How well do first-principles methods describe PrMo2Si2C (P4/mmm)?

Volume. Calculations give 16.44 Å³/atom with MACE-MPA-0 (machine-learned potential), 16.18 Å³/atom with r²SCAN, 16.26 Å³/atom with PET-OMat-S (machine-learned potential), 16.08 Å³/atom with r2SCAN+rVV10, 16.26 Å³/atom with PBE, 16.04 Å³/atom with vdW-DF3-opt1 and 15.83 Å³/atom with PBEsol. Measurements give 16.01 Å³/atom (295 K, diffraction).

Lattice constant a. Calculations give 4.224 Å with r²SCAN. Experiment gives 4.214 Å (tetragonal CeCr2Si2C-type).

Lattice constant c. Calculations give 5.444 Å with r²SCAN. In the lab it is 5.409 Å (tetragonal CeCr2Si2C-type).